{"formula": "In4Ga2P5As", "sg": "P3m1, No. 156", "xc": "PET-OMat-S (machine-learned potential)", "VRH shear modulus G [GPa]": 32.95, "Young's modulus E in the Hill approximation [GPa]": 83.47, "stiffness matrix element C11 [GPa]": 106.9, "stiffness matrix element C12 [GPa]": 37.78, "stiffness matrix element C13 [GPa]": 30.68, "stiffness matrix element C33 [GPa]": 124.9}
{"formula": "Ca2La4PdPt5", "sg": "I4/mmm", "xc": "HISS", "density of electronic states g(E) within roughly 0.4 eV on either side of the Fermi level [states/eV per atom]": 0.425, "mixing enthalpy with respect to P4/mmm CaLa2Pd3 and P4/mmm CaLa2Pt3 [meV atom⁻¹]": -3.735}
{"formula": "InGa3N3As", "sg": "Cm, No. 8", "xc": "PET-OMAD-S (machine-learned potential)", "VRH shear modulus G [GPa]": 57.17, "Young's modulus E in the Hill approximation [GPa]": 148.7, "ν_H": 0.300, "theoretical Vickers hardness (H_v, empirical model) [GPa]": 8.632, "polycrystalline longitudinal elastic wave velocity v_l [km/s]": 5.659, "polycrystalline transverse sound velocity [km/s]": 3.023}
{"formula": "Rh3PtAl4", "sg": "P4/mmm, No. 123", "xc": "BEEF-vdW", "computed E_g [eV]": 0.00}
{"formula": "Mg2Cd3Te5", "sg": "R3m, No. 160", "case": "-1% (10-10) biaxial strain", "xc": "DFT (LDA)", "computed minimum direct band gap [eV]": 0.965, "experiment": "Cd0.6Mg0.4Te (alloy, F-43m): band gap = 2.35 eV (film, 5 K)"}
{"formula": "Ba4S3Se", "sg": "Pm-3m", "xc": "DFT (r2SCAN)", "electron effective mass m* [m_e]": 0.44}
{"formula": "NaBa2CsCl6", "sg": "R3, No. 146", "xc": "BLYP", "electron effective mass m* [m_e]": 0.44}
{"formula": "La2YRh3C6", "sg": "C2", "xc": "hybrid DFT (HSE06)", "E_f [eV atom⁻¹]": -0.48}
{"formula": "AlGa3S2Se4", "sg": "Cm, No. 8", "xc": "PBEsol+D3(BJ)", "electron effective mass m* [m_e]": 0.24}
{"formula": "InGaAl2P4", "sg": "Amm2, No. 38", "xc": "DD-RSH-CAM", "computed E_g [eV]": 2.15}
{"formula": "2H-WSe2", "sg": "P63/mmc", "case": "+2.4% shear strain between [11-20] and [1-100]", "xc": "HSE06+D3", "average nearest-neighbor distance ⟨d_NN⟩ [Å]": 2.505, "minimum first-shell coordination distance d_min of Se [Å]": 2.505, "d_max from Se to its first coordination shell [Å]": 2.523}
{"formula": "Ga2AsBi", "sg": "R3m", "xc": "DFT (r2SCAN)", "density of electronic states g(E) within roughly 0.2 eV on either side of the Fermi level [states/eV per atom]": 0.070}
{"formula": "1T-TaS2", "sg": "P-3m1, No. 164", "case": "+2.4% (0001) biaxial strain", "xc": "HSE06+D3(BJ)", "remark": "without LO-TO splitting", "maximum zone-center phonon frequency (no LO-TO splitting) [cm⁻¹]": 391, "experiment": "unstrained TaS2 (2H, P63/mmc): highest zone-centre phonon = 400 cm⁻¹ (Raman spectroscopy)"}
{"formula": "Ti3B4", "sg": "Immm, No. 71", "xc": "DFT-PBEsol", "electron-phonon resistivity at 300 K [uOhm cm]": 12.5}
{"formula": "In4N2PAs", "sg": "P3m1, No. 156", "xc": "PET-OMat-S (machine-learned potential)", "lowest ω_opt(Γ) (< 0 if imaginary) [cm⁻¹]": 36.40}
{"formula": "TiWPtCu", "sg": "Pmmm, No. 47", "xc": "r2SCAN+rVV10", "density of electronic states g(E) within roughly 0.2 eV on either side of the Fermi level [states/eV per atom]": 0.688, "mean magnitude of the group velocity on the Fermi surface [10⁵ m/s]": 4.372}
{"formula": "K2YInO4", "sg": "P2/m, No. 10", "xc": "hybrid DFT (HSE06)", "computed E_g [eV]": 4.14}
{"formula": "Hf2CrIn", "sg": "P4/mmm, No. 123", "xc": "DFT (r2SCAN)", "lowest ω_opt(Γ) (< 0 if imaginary) [cm⁻¹]": 83.22}
{"formula": "Ir2AlSi", "sg": "Fm-3m, No. 225", "xc": "DFT-PBEsol", "lowest ω_opt(Γ) (< 0 if imaginary) [cm⁻¹]": 119.2}
{"formula": "CsRb2Br3", "sg": "P-3m1", "case": "on the lattice of CsRb2Cl3", "xc": "DFT-PBEsol", "computed E_g [eV]": 4.55}
{"formula": "ZrRh2Au", "sg": "P4/mmm, No. 123", "case": "keeping the ZrRh2Cu lattice", "xc": "SCAN", "computed E_g [eV]": 0.00}
{"formula": "delafossite ScCuO2", "sg": "R-3m", "case": "+0.5% biaxial strain in the (11-20) plane", "xc": "DFT (r2SCAN)", "volume per atom [Å³/atom]": 12.8, "experiment": "unstrained ScCuO2 (R-3m): volume = 12.75 Å³/atom (diffraction)"}
{"formula": "Sr2LuSbO6", "sg": "C2/m, No. 12", "xc": "r2SCAN0", "computed E_g [eV]": 6.69}
{"formula": "KAgTe", "sg": "P-6m2, No. 187", "xc": "PET-OMAD-S (machine-learned potential)", "E_f [eV atom⁻¹]": -0.58}
{"formula": "TaNbMo6", "sg": "P4/mmm, No. 123", "xc": "DFT-PBEsol", "density of electronic states g(E) within roughly 0.2 eV on either side of the Fermi level [states/eV per atom]": 0.473}
{"formula": "Cd2P2O7", "sg": "C2/m, No. 12", "case": "keeping the Co2P2O7 lattice", "xc": "DFT (r2SCAN)", "remark": "without LO-TO splitting", "maximum zone-center phonon frequency (no LO-TO splitting) [cm⁻¹]": 1242}
{"formula": "Pd2AuGaSn", "sg": "P3m1, No. 156", "xc": "hybrid DFT (HSE06)", "density of electronic states g(E) within roughly 0.2 eV on either side of the Fermi level [states/eV per atom]": 0.318}
{"formula": "Y3Sb2Se", "sg": "P-3m1", "xc": "HSE12s+SOC", "remark": "doubtful: the k-mesh, or the interpolation on it, may be too coarse", "density of electronic states g(E) within roughly 0.2 eV on either side of the Fermi level [states/eV per atom]": 0.279}
{"formula": "B5N3PAs", "sg": "Imm2, No. 44", "case": "2 GPa", "xc": "GFN1-xTB (tight binding)", "volume per atom [Å³/atom]": 8.3}
{"formula": "CaZnGe", "sg": "P63/mmc", "case": "on the lattice of CaZnSi", "xc": "optB88-vdW", "density of electronic states g(E) within roughly 0.2 eV on either side of the Fermi level [states/eV per atom]": 0.247}
{"formula": "cubic Cu3N", "case": "+1.6% (110) biaxial strain", "xc": "DFT-PBEsol", "lowest ω_opt(Γ) (< 0 if imaginary) [cm⁻¹]": 81.70}
{"formula": "TiNbC", "sg": "I41md", "case": "on the lattice of TiVC", "xc": "DFT-PBEsol", "density of electronic states g(E) within roughly 0.4 eV on either side of the Fermi level [states/eV per atom]": 0.546}